First-principles data

Task: estimate the PET-OMat-S (machine-learned potential) result for GaIn5NAs5 [Cm] (uniaxial [001] strain of -1.5%).
Answer: energy relative to the unstrained cell 1.013 meV/atom and uniaxial stress, positive in tension -0.824 GPa

Q: What does PBE+D3(BJ) give for Cu2PI [P-6m2] (under 6 GPa pressure)?
A: The volume is 20 Å³ per atom.

Q: What does PBEsol give for Cd2SSe [P3m1] (at 1 GPa)?
A: The lowest optical phonon at the zone centre (negative if imaginary) is 36.23 cm⁻¹.

Task: estimate the MACE-MPA-0 (machine-learned potential) result for FeCoNi [Imm2] (+2% biaxial strain in the (001) plane).
Answer: volume 12 Å³ per atom

Q: What does PBE give for Ta2SrBaO6 [P4/mmm]?
A: The formation energy is -2.9 eV per atom.

Task: estimate the LDA result for GePbCSn [P-4m2].
Answer: formation energy 0.8 eV per atom

In experiments on unstrained In2Pt (Fm-3m), the volume is 21.37 Å³/atom (diffraction).
Task: estimate the PBEsol result for fluorite-type In2Pt (+2% (001) biaxial strain).
Answer: volume 22 Å³ per atom

Q: What does LDA give for InSbTe3 [R3m]?
A: The formation energy is -0.2 eV per atom.

Q: What does PBEsol give for TiZrSi2 [Pmn2_1] (uniaxial [010] strain of -4.5%)?
A: The volume is 16 Å³ per atom.

Task: estimate the PET-OMAD-S+D3(BJ) (machine-learned potential) result for CdPSe3 [R-3] (+2% (0001) biaxial strain).
Answer: energy relative to the unstrained cell 5.350 meV/atom and mean in-plane stress, positive in tension 1.875 GPa

Q: What does r2SCAN give for MoTaN [I-4m2]?
A: The formation energy is -0.7 eV per atom.

Q: What does HSEsol give for Ti3SiO8 [C2/m] (+2% equibiaxial strain in (001), other strain components zero)?
A: The theoretical smallest direct gap is 2.831 eV.

Q: What does HSE06 give for Cu4Na2S3 [C2/m] (-2.4% (010) biaxial strain)?
A: The theoretical band gap is 1.0 eV.

Q: What does PET-OMat-S (machine-learned potential) give for AlGaIn3Sb5 [P1] (ordered, space group P1, 47% unlike pairs)?
A: The bulk modulus is 39 GPa.

Q: What does PET-OMAD-S (machine-learned potential) give for W3MoO12 [Pmm2] (+2.4% uniaxial strain along [010])?
A: The energy relative to the unstrained cell is 5.023 meV/atom and the uniaxial stress, positive in tension is 4.873 GPa.

Q: What does WC give for Ba2RuTaO6 [Fm-3m] (+3% uniaxial strain along [001])?
A: The net magnetic moment is 0.1 μB per atom.